formula & space group & system & theory & calculated band gap [eV] & lab value \\
\hline
Cs2PtTe2 & C2/m & - & HSE06 & 1.80 & - \\
orthorhombic AsGaInP(100) slab & Pmm2, orthorhombic & film 10.1 angstroms in thickness & HISS & 1.60 & - \\
orthorhombic Ge$_{3}$SnTe$_{4}$ & Amm2, orthorhombic & - & HISS & 0.00 & - \\
rhombohedral HfMg$_{2}$O$_{6}$Ti & R3, rhombohedral & - & HSE06 & 5.11 & - \\
monoclinic AlNbO$_{4}$ & - & - & mBJ & 4.47 & - \\
Ti2ZnGe3 & - & (110) film, about 8 Å thick (on the ordered crystal's own axes), with Hf for the outermost Ti & HISS & 0.00 & - \\
monoclinic CrS$_{5}$SeTa$_{2}$ & Cm, monoclinic & - & rVV10 & 0.00 & - \\
monoclinic I$_{2}$NbSe$_{2}$ & C2/m, monoclinic & 2D form, 2 layers thick & rev-vdW-DF2 & 0.94 & - \\
tetragonal AlMg$_{2}$Rh$_{2}$(100) slab & P4/mbm, tetragonal & film 9.4 angstroms in thickness & r2SCAN & 0.00 & - \\
tetragonal Pb$_{5}$SSe$_{2}$Te$_{2}$(100) slab & I4mm, tetragonal & film 9.3 angstroms in thickness & HISS & 1.25 & - \\
trigonal GaLiO$_{6}$Pb$_{2}$(10$\bar{1}$0) slab & P$\bar{3}$1m, trigonal & film 9.3 angstroms in thickness & HSEsol & 1.70 & - \\
Ba2ScSnO6 & P4/mmm & - & PBEsol & 0.00 & - \\
CaMgGe4O10 & Pmc21 & - & HSE06 & 4.67 & - \\
orthorhombic AlLaZn(100) slab & Imm2, orthorhombic & film 4.6 angstroms in thickness & HSE06 & 0.00 & - \\
tetragonal Co$_{2}$YZr(110) slab & P4/mmm, tetragonal & film 9.0 angstroms in thickness & HSE06 & 0.00 & - \\
Hf2TiN2 & C2/m & (001) surface, 5.6 Å film & HSE06 & 0.00 & - \\
monoclinic AsGa$_{2}$P & P2$_{1}$/m, monoclinic & - & HSE12 & 1.33 & AsGa2P (alloy, F-43m): band gap 2.0 eV (300 K) \\
monoclinic Bi$_{2}$F$_{8}$Fe & C2/m, monoclinic & - & r²SCAN+rVV10 & 1.06 & - \\
HfTiVS4Te2 & Cm & - & HSE06+D3(BJ) & 0.00 & - \\
cubic AsNaSr(110) slab & F$\bar{4}$3m, cubic & film 12.6 angstroms in thickness & PBEsol & 0.84 & - \\
monoclinic AgBi$_{2}$FO$_{3}$(010) slab & P2$_{1}$/m, monoclinic & film 7.1 angstroms in thickness & HSEsol+SOC & 3.37 & - \\
cubic Te(111) slab & Pm$\bar{3}$m, cubic & film 10.9 angstroms in thickness & r²SCAN+D3(BJ)+SOC & 0.00 & bulk Te (P3221): band gap 0.33 eV \\
cubic Mo$_{3}$Ni & Pm$\bar{3}$n, cubic & - & PBEsol & 0.00 & - \\
tetragonal Ge$_{2}$MgSrZn(100) slab & I$\bar{4}$m2, tetragonal & film 6.6 angstroms in thickness & r²SCAN+SOC & 0.00 & - \\